Task: estimate the AM05 result for AlGaNAs (No. 17) (ε$_{biax}$ = +2% in the (010) plane, all other strains zero) (remark: doubtful: the average over energy may be far from the value at the Fermi level itself, and can even change the other way).
Answer: D(E) averaged from about 0.2 eV below to about 0.2 eV above E$_{F}$ 0.174 states/eV per atom

Task: estimate the DFT (r2SCAN) result for AuNbTi (No. 129) (uniaxial [100] strain of +2.4%).
Answer: D(E) averaged from about 0.2 eV below to about 0.2 eV above E$_{F}$ 0.866 states/eV per atom, total energy per atom referenced to zero strain 3.531 meV/atom and σ$_{uniaxial}$ (tensile > 0) 3.015 GPa

Q: What does DFT-PBEsol give for Sc$_{2}$InYTe$_{2}$ (No. 99) (-0.8% isotropic strain within the (001) plane) (remark: without LO-TO splitting)?
A: The highest-frequency Γ mode without LO–TO splitting is 268 cm-1.

Task: estimate the B3LYP result for AlGa$_{2}$B$_{2}$P$_{5}$ (No. 8) (lattice parameters set to Ga$_{2}$AlB$_{2}$As$_{5}$ values).
Answer: calculated direct band gap 2.360 eV

Q: What does DFT (r2SCAN) give for Mg2SSe (I-42d) (-3% biaxial strain in the (001) plane) (remark: without LO-TO splitting)?
A: The highest-frequency Γ mode without LO–TO splitting is 357 cm-1.

Q: What does DFT-PBEsol give for CuRuScMg (No. 216)?
A: The lowest q = 0 optical phonon frequency ν$_{opt}$ (minus sign if imaginary) is 130.4 cm-1, the EPC constant λ is 0.105 and the electron MFP at room temperature is 20.15 nm.

Q: What does DFT-PBEsol give for In$_{2}$CO (No. 115)?
A: The elastic stiffness c33 is 106.5 GPa, the elastic stiffness c44 is 64.38 GPa, the ν (Hill average) is 0.317, the v$_{L}$ (polycrystal) is 5.074 km/s, the transverse acoustic velocity v$_{T}$ in polycrystalline form is 2.626 km/s and the Debye temperature derived from elastic moduli is 346.4 K.

Task: estimate the hybrid DFT (HSE06) result for 1T-GeI$_{2}$ (-0.75% isotropic strain within the (0001) plane).
Answer: calculated direct band gap 2.637 eV
In experiments on unstrained GeI2 (P-3m1), the band gap is 2.59 eV (optical measurement).